Computed values

With MACE-MPA-0 (machine-learned potential), we obtain for Zr2HfTi3O2 (space group Imm2) a Hill shear modulus of 58.43 GPa, a Young's modulus (Voigt–Reuss–Hill average) of 153.8 GPa, a highest Gamma-point phonon wavenumber of the calculated cell of 428.9 cm-1, a ZrTi₂O–ZrHf₂O mixing energy (Cmmm endmembers as reference) of 8.705 meV atom⁻¹, a ν_VRH of 0.316 and a longitudinal sound velocity v_l (polycrystalline) of 5.516 km s⁻¹.
Calculations on tetragonal Rh₂PtSc (space group No. 123) (at a pressure of 10 GPa) with PET-OMat-S (machine-learned potential) (remark: without LO-TO splitting) yield a highest optical phonon frequency at Γ of 263 cm-1.
With DFT-HSE06, we obtain for tetragonal ordered In₀.₇₅Ga₀.₂₅As (space group No. 115) (under biaxial strain of -0.75% in the (110) plane) a calculated direct gap E_g,dir of 0.571 eV. As measured, unstrained In0.75Ga0.25As (alloy, F-43m) has a band gap of 0.57 eV (13 K, photoluminescence).
Calculations on Zr2MnB4 (space group Immm) with DFT-HSE06 yield a magnetic moment of 0.49 μB/atom.